Calculated properties

crystal; space group; case; functional; remark; result; experiment
AcHgO6I; P312; -; SCAN+rVV10; -; E_f -1.49 eV/atom; -
3R-MoSSe; R3m; +0.75% biaxial strain in the (0001) plane; evGW0@PBEsol; doubtful: the step to a band edge, which was taken from another method's bands, may not hold here; calculated energy gap 1.22 eV; MoSSe (Janus 1H monolayer, P3m1): optical gap 1.75 eV (monolayer, 77 K, photoluminescence)
ordered Hg0.2Cd0.8S0.2Te0.8; R3m; +1.6% equibiaxial strain in (0001); r2SCAN meta-GGA; -; "E_strain 3.895 meV/atom; average in-plane stress (σ_xx + σ_yy)/2 (tensile > 0) 1.154 GPa"; -
ordered In0.8Al0.2N; R3m; -; r2SCAN meta-GGA; -; "calculated density 6.352 g cm⁻³; average nearest-neighbor distance 2.074 angstrom; lattice parameter along the a axis 3.442 angstrom; unit-cell parameter c 42.52 angstrom; mean distance d_avg of the 4 nearest atoms from the N site 2.116 angstrom"; -
CaInO6I; P312; -; GAM; -; electron effective mass 0.46 m0; -
BaWO3; Pm-3m; -; r2SCAN+rVV10; -; mean atomic volume 13.1 A^3/atom; -
WIrGe; F-43m; -; PET-MAD-S 1.6 (machine-learned potential); -; "G_H 40.44 GPa; E_VRH 113.9 GPa; single-crystal elastic constant C11 241.1 GPa; single-crystal elastic constant C12 191.5 GPa; single-crystal elastic constant C44 56.14 GPa; Voigt-Reuss-Hill Poisson ratio ν_VRH 0.409"; -
CePdGa6; P4/mmm; -; r2SCAN meta-GGA; -; magnetic moment 0.13 μB per atom; saturation moment per atom 0.1375 μB (layered tetragonal, single crystal, in a saturating field, 2 K, SQUID magnetization)
TaMoSi; Cmcm; -; GGA-PBEsol; -; E_f -0.38 eV/atom; -
ZrSi7; Fm-3m; -; r2SCAN meta-GGA; -; E_f 0.32 eV/atom; -
SrSnP2O8; P-3; -; r2SCAN meta-GGA; -; calculated lowest direct bandgap 4.988 eV; -
NbTaV; Imma; -; SevenNet-l3i5 (machine-learned potential); without LO-TO splitting; highest-frequency Γ mode without LO–TO splitting 282 1/cm; -